Simulation summary

Mn6CdGaC2 (space group #123) | SevenNet-0 (machine-learned potential) | mean atomic volume 11.8 Å³ per atom
BaAlBO3F2 (space group #190), -1.5% biaxial strain in the (0001) plane | GGA-PBEsol | mean atomic volume 11.8 Å³ per atom; vs experiment: unstrained BaAlBO3F2 (P63/m): volume = 12.12 Å³/atom (diffraction)
SnZrSi2O8 (space group I-4m2), on the lattice of SnGeSi2O8 | GGA-PBEsol (remark: without LO-TO splitting) | top zone-centre optical mode 1107 cm⁻¹
Ti4In2CO (space group #164), -1% biaxial strain in the (0001) plane | GGA-PBEsol | computed band gap 0.00 eV
indium monotelluride, two-dimensional crystal | GGA-PBEsol | computed lowest direct band-gap energy E_dir 1.731 eV
HgV2P4O14 (space group #2) | r2SCANh | net magnetization 0.19 μB/atom
La4Y2O9 (space group #12), +1% biaxial strain in the (001) plane | GGA-PBE | strain energy 0.745 meV/atom | average in-plane stress (σ_xx + σ_yy)/2 (tensile > 0) 0.782 GPa
Pd4GeV (space group #187) | LDA | computed band gap 0.00 eV
α-quartz GeO2 (space group P3221) | rigid-ion Morse (force field) | mean atomic volume 16.6 Å³ per atom; vs experiment: volume = 13.53 Å³/atom (diffraction)
InScAsI (space group #187), on the lattice of InGaAsI | rev-vdW-DF2 | mean nearest-neighbour distance 2.816 Å | mean Sc-site bond distance (CN = 3) 2.531 Å
CdZn2S3 (space group #156), +3% uniaxial strain along [11-20] | GGA-PBE | a 3.943 Å | cell length c 19.45 Å | calculated density 4.217 g cm⁻³ | mean nearest-neighbour distance 2.386 Å | minimum first-shell distance around Cd 2.516 Å | largest Cd–ligand distance in the first coordination shell 2.556 Å
platinum(II) sulfide, two-dimensional crystal | rev-vdW-DF2 | computed band gap 0.00 eV
fluorite cadmium fluoride, at 12 GPa | GGA-PBEsol | mean atomic volume 12.0 Å³ per atom; vs experiment: CdF2 (Fm-3m) at ambient pressure: volume = 13.03 Å³/atom (diffraction)
tetrataenite (FeNi) | r²SCAN | near-Fermi-level density of states (DOS, window half-width ≈ 0.2 eV) 0.566 states/eV per atom | average Fermi velocity 5.369 10⁵ m/s | spin polarization near the Fermi level -51.21 % | max. atomic spin moment m_s 2.832 μB; vs experiment: FeNi (alloy, Fm-3m): ordered moment = 2.6 μB (for Fe, neutron diffuse scattering)
Ge3C (space group P-4m2) | vdW-DF-cx | mean atomic volume 16.9 Å³ per atom
In2GaN3 (space group #139) | GGA-PBEsol | mean atomic volume 11.7 Å³ per atom